DFT results

* WMo$_{3}$Se$_{3}$S$_{3}$Te$_{2}$ (space group No. 6): PBE+D3(BJ) mean Se–neighbor distance (3 nearest neighbors) 2.540 Å, mean S–neighbor distance (3 nearest neighbors) 2.403 Å
* SiO2 (space group Pna21), (100) surface, 5.1 Å film: PBEsol (remark: doubtful) computed energy gap 5.63 eV; vs measured: bulk SiO2 (amorphous): band gap = 8.9 eV (approximate)
* Ga$_{2}$TeSe (space group No. 160), 2D sheet, 3L: optB88-vdW (remark: doubtful) IP 4.52 eV
* SnSi$_{7}$ (space group No. 35): PET-MAD-S 1.6 (machine-learned potential) average volume per atom 23.0 Å³ per atom
* monoclinic gallium(III) oxide: SevenNet-0 (machine-learned potential) average volume per atom 11.0 Å³ per atom; vs measured: volume = 10.44 Å³/atom (273 K, diffraction)
* FePtNi$_{2}$ (space group No. 65), Va$_{Fe}$ (q = 0), 32-atom supercell, referenced to the pure elements: MACE-MPA-0 (machine-learned potential) E$_{f}$ 1.26 eV
* AuCu$_{3}$, thin film exposing the (111) face, approx. thickness 11 Å, Ag instead of the outermost Cu: PBEsol work function Φ 4.91 eV
* Ti$_{2}$PtNiSi$_{2}$ (010) surface (space group No. 11), thickness t = 3.7 Å: PBE average DOS within approximately ±0.2 eV of the Fermi level 0.740 states/eV per atom
* HfZrS2Se2 (space group P3m1), under +1% of biaxial strain in the (0001) plane: HSE03 computed widest band gap in the vicinity of the Fermi level 1.051 eV, computed E$_{LUMO}$ − E$_{HOMO}$ 1.051 eV
* SiGeO4 (space group P-421m), (100) surface, 6.5 Å film: HSE06@PBE IP 9.84 eV
* In$_{3}$GaTeSe$_{3}$ (space group No. 156), Si$_{Ga}$, 1-in-4 replacement: HSEsol (remark: doubtful: the step to a band edge, which was taken from another method's bands, may not hold here) computed E$_{LUMO}$ − E$_{HOMO}$ 0.000 eV
* Sn$_{2}$SiC (space group No. 160), Li$_{i}$ (q = 0), 28 atoms/cell: SCAN average DOS within approximately ±0.4 eV of the Fermi level 0.230 states/eV per atom
* 2H-molybdenum diselenide, Mo$_{Se}$ (q = 0), 24 atoms/cell: PBE0 M$_{tot}$ per cell 2 μB, largest on-site spin moment 2.171 μB
* Al$_{2}$Cu, thin film exposing the (101) face, approx. thickness 10 Å, Pt instead of the outermost Cu: PBEsol work function Φ 4.68 eV
* AlGa3AsP3 (space group R3m), neutral Ga-on-P antisite, 32-atom cell: r2SCAN (remark: doubtful: the moment doesn't fit the electron count, so bands are partly filled on this k-mesh) M$_{tot}$ per cell 0.938 μB, largest on-site spin moment 0.134 μB
* PtCoO$_{2}$ (11$\bar{2}$0) surface (space group No. 166), thickness t = 4.2 Å: r2SCAN work function Φ 4.80 eV
* Pb$_{8}$Se$_{5}$S$_{3}$, 2D sheet: revTPSS orientationally averaged effective hole mass (harmonic average) 0.150 m₀
* TaTiRu$_{2}$ (110) surface (space group No. 123), thickness t = 8.8 Å: PBE mean NN distance 2.631 Å, z$_{max}$ − z$_{min}$ of the slab's atomic positions 6.758 Å, minimum nearest-neighbour distance 2.554 Å
* Li$_{3}$TlTe$_{3}$ (space group No. 221), Va$_{Te}$ (q = 0), 28 atoms/cell: PW91 (remark: doubtful) average DOS within approximately ±0.4 eV of the Fermi level 0.204 states/eV per atom
* In$_{4}$Ga$_{3}$PAs$_{6}$ (space group No. 160), Pb$_{In}$ (site 1 of 4), x_Pb = 8.33%: PBE (remark: doubtful) M$_{tot}$ per cell 0.374 μB, largest on-site spin moment 0.041 μB
* Ni$_{8}$GeSi$_{3}$ (space group No. 6), Zn$_{Ni}$ (site 5 of 8), 1-in-16 replacement: PBEsol average DOS within approximately ±0.4 eV of the Fermi level 0.427 states/eV per atom
* BaSrRu$_{2}$O$_{6}$ (space group No. 44), Va$_{Ru}$ (q = 0), 30 atoms/cell: HSE06 M$_{tot}$ per cell 12 μB, largest on-site spin moment 1.421 μB
* bcc tungsten (311) surface, thickness t = 6.7 Å: revPBE work function Φ 3.50 eV; vs measured: work function = 4.5 eV (bcc, single crystal, (311) face, probe-hole field emission microscopy)
* Sb$_{4}$SeTe$_{5}$ (space group No. 10): r²SCAN+D3(BJ) computed direct band gap 0.195 eV
* Hf3Zr2N5 (space group Immm): r2SCAN formation energy per atom -1.99 eV per atom
* Al (space group Fm-3m), (311) surface, 8.5 Å film: PET-OMAD-S (machine-learned potential) surface energy σ 1.12 J/m^2; vs measured: Al (Fm-3m): mean surface energy = 1.14 J/m² (at 23-32% of melting temperature, possibly oxidized surface, void annealing)
* PtNiSi2 (space group Pmn21): PBE cell parameter a 3.506 Å, length of lattice vector b 5.409 Å, unit-cell edge length c 5.857 Å, theoretical density 9.268 g/cm3, mean NN distance 2.367 Å, minimum nearest-neighbour distance 2.363 Å
* TiNi2AuZn2 (space group P4mm), (110) surface, 6.3 Å film: r²SCAN+rVV10 average DOS within approximately ±0.2 eV of the Fermi level 0.563 states/eV per atom
* PbSO3 (space group P21/m), (010) surface, 5.3 Å film: PBEsol EA 2.93 eV
* HZO (100) surface (space group No. 119), thickness t = 4.0 Å: HSE06@PBE computed direct band gap 6.544 eV
* Ru$_{2}$Ni$_{3}$Si$_{10}$ (space group No. 71): PBEsol average volume per atom 13.7 Å³ per atom
* TiNbC$_{2}$ (space group No. 166), B$_{C}$, x_B = 25%: r2SCAN cell parameter a 3.144 Å, unit-cell edge length c 15.40 Å, ⟨d$_{NN}$⟩ (dopant site, 6-fold coordination) 2.252 Å, relative variation of the volume per atom 2.452 %